MS-B86bl predicts that Hf2ZrSe4Te2 (Cm) (remark: doubtful: it includes the strain energy of another functional's geometry) has a ΔE_f of -1.16 eV atom⁻¹. revTPSS gives Nb3TaP4 (Cm) (remark: doubtful: it includes the strain energy of another functional's geometry) a ΔE_f of -1.05 eV atom⁻¹. PET-OMat-S (machine-learned potential) predicts that ZrHf3C2S2 (P-6m2) (P-6m2 atomic arrangement with 15% mixed pairs) has a ΔE_f of -1.38 eV atom⁻¹. DFT-PBEsol predicts that CsSmSe2 (R-3m) has a ΔE_f of -1.59 eV atom⁻¹. PET-OMat-S (machine-learned potential) predicts that PdRbCsSe2 (C2/m) (C2/m atomic arrangement with 43% mixed pairs) has a ΔE_f of -0.90 eV atom⁻¹. DFT-r2SCAN gives UNaO3 (Pm-3m) a ΔE_f of -3.15 eV atom⁻¹. When UNaO3 (Pnma) is measured, the formation enthalpy is -3.101 eV/atom (298.15 K, solution calorimetry). DFT-r2SCAN gives Ce2CuO4 (I4/mmm) a ΔE_f of -3.01 eV atom⁻¹. DFT-HSE06 gives AlPt2Pd2 (I4/mmm) (remark: doubtful: it includes the strain energy of another functional's geometry) a ΔE_f of -0.57 eV atom⁻¹. TM predicts that La3PbTe4 (Cmmm) (remark: doubtful: it includes the strain energy of another functional's geometry) has a ΔE_f of -1.27 eV atom⁻¹. DFT-r2SCAN predicts that Ag2USi2 (I4/mmm) (remark: doubtful: it includes the strain energy of another functional's geometry) has a ΔE_f of -0.19 eV atom⁻¹. DFT-HSE06 predicts that In4PSb3 (R3m) (remark: doubtful: it includes the strain energy of another functional's geometry) has a ΔE_f of -0.21 eV atom⁻¹. DFT-r2SCAN gives Au3Pd4Cr (I4/mmm) (moments aligned ferromagnetically) (remark: doubtful: it includes the strain energy of another functional's geometry) a ΔE_f of -0.13 eV atom⁻¹. DFT-r2SCAN predicts that Hf3ZrBi2As2 (P3m1) has a ΔE_f of -0.79 eV atom⁻¹. DFT-HSE06 gives Bi3Mg4Cs (P4/mmm) (remark: doubtful: it includes the strain energy of another functional's geometry) a ΔE_f of -0.48 eV atom⁻¹. r2SCAN+rVV10 predicts that Bi2SSe2 (R3m) has a ΔE_f of -0.45 eV atom⁻¹. r2SCAN+SOC gives TiMoPbC (P63mc) a ΔE_f of -0.34 eV atom⁻¹. vdW-DF3-opt1 gives SnCuSr (P63/mmc) a ΔE_f of -0.43 eV atom⁻¹. vdW-DF-C09 gives RbLiTiF6 (P312) a ΔE_f of -3.49 eV atom⁻¹. PET-MAD-S 1.6 (machine-learned potential) gives ZrGa2F8 (C2/m) a ΔE_f of -3.19 eV atom⁻¹. DFT-r2SCAN gives Al6MoNb (P4/mmm) a ΔE_f of -0.39 eV atom⁻¹. r2SCAN+rVV10 predicts that In5RuHf (P4/mmm) has a ΔE_f of -0.17 eV atom⁻¹. DFT-PBEsol predicts that HfMoTiO9 (P4mm) has a ΔE_f of -1.82 eV atom⁻¹. DFT (LDA) predicts that W2Mo2S5Te3 (P3m1) (remark: doubtful: it includes the strain energy of another functional's geometry) has a ΔE_f of -0.66 eV atom⁻¹. WC predicts that Si3Sb4 (P-43m) has a ΔE_f of 0.20 eV atom⁻¹. DFT-HSE06 predicts that FeRb2Br5 (I4mm) (remark: not the ground state; doubtful: it includes the strain energy of another functional's geometry) has a ΔE_f of -1.42 eV atom⁻¹. DFT-HSE06 predicts that Ti5Ta (P6/mmm) (remark: doubtful: it includes the strain energy of another functional's geometry) has a ΔE_f of 0.03 eV atom⁻¹. DFT-r2SCAN predicts that Pb4HgS3Se2 (I4/mmm) has a ΔE_f of -0.55 eV atom⁻¹. DFT (LDA) gives Rb2SrZn2S4 (C2/m) (remark: doubtful: it includes the strain energy of another functional's geometry) a ΔE_f of -1.35 eV atom⁻¹. DFT-HSE06 predicts that Sn5PbS6 (C2/m) (remark: doubtful: it includes the strain energy of another functional's geometry) has a ΔE_f of -0.36 eV atom⁻¹. rVV10 predicts that Bi2Sc2Tl2S (I4/mmm) has a ΔE_f of -0.67 eV atom⁻¹. DFT-r2SCAN gives GaMnVC (P-6m2) (remark: doubtful) a ΔE_f of -0.39 eV atom⁻¹. mBEEF gives MnZrGe (P-62m) (remark: doubtful: it includes the strain energy of another functional's geometry) a ΔE_f of -0.67 eV atom⁻¹.